- PtAu₈Ag₆(0001) surface (space group R3̄), 11.6 Å film: DFT-r2SCAN surface energy 0.95 J/m2
- Mn₂IrPtSn₂ (space group P4̄m2): DFT-r2SCAN density of states within about 0.4 eV of the Fermi level 0.607 states/eV per atom, spin polarisation near the Fermi level -24.31 %, shear modulus (Hill average) 34.22 GPa, Young's modulus (Hill average) 93.81 GPa, largest spin moment on one atom 4.126 μB, Poisson's ratio (Hill average) 0.371; vs experiment: MnPt0.5Ir0.5Sn (alloy, cubic half-Heusler, F-43m): ordered moment = 3.17 μB (for Mn, 2 K, powder neutron diffraction)
- Er2Zr2O7 (space group C2/m): TASK largest spin moment on one atom 2.888 μB
- Li₂MgMnF₆ (space group R3), neutral V_{Mg} defect, 40-atom cell, from the pure elements: DFT-PBEsol formation energy 5.04 eV
- HfFe₂Ni₃ (space group Imm2): PET-OMat-S (machine-learned potential) transverse speed of sound in a polycrystal 2.651 km/s, elastic Debye temperature 377.2 K
- half-Heusler TiPtGe (space group F-43m), Mo substituting for Ti, 1 in 8: PBEsol+SOC (remark: doubtful: the moment doesn't fit the electron count, so bands are partly filled on this k-mesh) net spin moment of the cell 1.768 μB, largest spin moment on one atom 1.081 μB, largest orbital moment on one atom, in size 0.004 μB
- Ag₄Al₇(001) surface (space group C2/m), 19.7 Å film: DFT-HSE06 density of states within about 0.2 eV of the Fermi level 0.276 states/eV per atom
- CsK₃Ag₄F₁₂ (space group P422): DFT (LDA) volume 15.5 Å³/atom
- YFeCrSi₂(100) surface (space group I4̄m2), 7.7 Å film: DFT-r2SCAN (remark: doubtful) work function 4.08 eV
- HfPt₂O₆(101̄0) surface (space group P3̄1m), 13.5 Å film: SevenNet-0 (machine-learned potential) surface energy 1.34 J/m2
- Ca₃PdAg₂ (space group P4/mmm), Ni_{Pd} defect, 1 in 4: DFT-r2SCAN lattice constant a 3.617 Å, lattice constant c 10.84 Å, mean distance from the doped site to its 8 nearest neighbours 3.039 Å, change in volume per atom -0.609 %
- Y₂Fe₂Ga (space group P2/m): DFT-r2SCAN bulk modulus 89 GPa
- AlB2-type ZrB2 (space group P6/mmm), Rh substituting for Zr, 1 in 8: MS1 substitution energy 4.12 eV
- LiCaN (space group P4₂/mmc), neutral V_{Ca} defect, 24-atom cell, from the pure elements: MACE-MPA-0+D3(BJ) (machine-learned potential) formation energy 4.62 eV
- SrPtZn (space group P-6m2), (11-20) surface, 10.8 Å film: optB88-vdW density of states within about 0.2 eV of the Fermi level 0.398 states/eV per atom
- Zr₂Fe₃Si(101̄0) surface (space group P6₃/mmc), 8.5 Å film: DFT-PBEsol work function 3.84 eV